DFT results

We ran MACE-MPA-0+D3(BJ) (machine-learned potential) on germanium(IV) iodide [I4̄2m] (at 6 GPa) and found that its volume is 31.8 Å³ per atom. Experiment gives GeI4 (Pa-3) at ambient pressure a volume of 42.02 Å³/atom (diffraction).
When Tl₂GeTe [I4̄2d] is calculated with r²SCAN, the volume is 35.3 Å³ per atom.
When copper germanium selenide [Cc] is calculated with r²SCAN, the volume is 21.6 Å³ per atom. In the lab, Cu2GeSe3 (Cc) shows a volume of 21.48 Å³/atom (293 K, diffraction).
We ran HSE on Ag₇Zr₆F₃₁ [R3̄] (-0.5% [112̄0] uniaxial strain) and found that its volume is 12.8 Å³ per atom. When unstrained Ag7Zr6F31 (R-3) is measured, the volume is 12.61 Å³/atom (diffraction).
When Y2TiLi6 [P6/mmm] is calculated with MACE-MPA-0 (machine-learned potential), the volume is 21.5 Å³ per atom.
When ScCr4C4 [I4/m] is calculated with SevenNet-0 (machine-learned potential), the volume is 10.2 Å³ per atom.
When Ta3Ir4Ti [P4/mmm] is calculated with MACE-MPA-0 (machine-learned potential), the volume is 15.8 Å³ per atom.
We ran HSE06+D3 on C₆H₁₈Cl₄P₂Si [P2₁/c] and found that its volume is 11.1 Å³ per atom. In experiments on it, the volume is 11.17 Å³/atom (120 K, diffraction).
When SrCuSn [P6₃/mmc] is calculated with GGA-PBEsol, the volume is 26.3 Å³ per atom.
When Fe₃PtNi₄ [Pmmm] (-0.5% [100] uniaxial strain) is calculated with GGA-PBEsol, the volume is 11.4 Å³ per atom.
We ran PET-OMat-S (machine-learned potential) on Os₄Au₅ [I4/mmm] and found that its volume is 16.3 Å³ per atom.
When Zr₂Mn₃Ga [R3̄m] (at 5 GPa) is calculated with r²SCAN, the volume is 14.2 Å³ per atom.
When Cs₂CuSbCl₆ [Fm3̄m] is calculated with r²SCAN, the volume is 28.0 Å³ per atom.
When Al₈N₇As [Fmm2] is calculated with GGA-PBEsol, the volume is 11.6 Å³ per atom.
We ran r²SCAN on Ni₃Te₄ [C2/m] (at 4.5 GPa) and found that its volume is 19.4 Å³ per atom.
We ran r²SCAN on MnRh2S4 [Fd-3m] and found that its volume is 17.9 Å³ per atom.
We ran PET-OMat-S (machine-learned potential) on TiNi2Ga [P4/mmm] and found that its volume is 13.0 Å³ per atom. When TiNi2Ga (Fm-3m) is measured, the volume is 12.71 Å³/atom (diffraction).
We ran GGA-PBEsol on rock-salt InN [Fm-3m] (-2.4% biaxial strain in the (001) plane) and found that its volume is 12.2 Å³ per atom. In the lab, unstrained InN (P63mc) shows a volume of 15.39 Å³/atom (diffraction).
When Ba₄Zr₃S₁₀ [I4/mmm] (+1.5% [110] uniaxial strain) is calculated with PBE0, the volume is 26.4 Å³ per atom.
When Pb₂ZrSnO₆ [P4/mmm] is calculated with GGA-PBEsol, the volume is 13.9 Å³ per atom.
When MnFeGe [Pmmn] (at 4 GPa) is calculated with GGA-PBEsol, the volume is 12.3 Å³ per atom.
When CSe2 [Pa-3] (at 6 GPa) is calculated with vdW-DF2, the volume is 23.9 Å³ per atom.
We ran rev-vdW-DF2 on Bi4Ge3O12 [I4/mmm] (+1.5% uniaxial strain along [110]) and found that its volume is 12.2 Å³ per atom. Experimentally, unstrained Bi4Ge3O12 (I-43d) has a volume of 15.22 Å³/atom (diffraction).
We ran r2SCAN+D3(BJ) on ordered TaSe₀.₂₅S₂.₇₅ [Pm] and found that its volume is 18.9 Å³ per atom.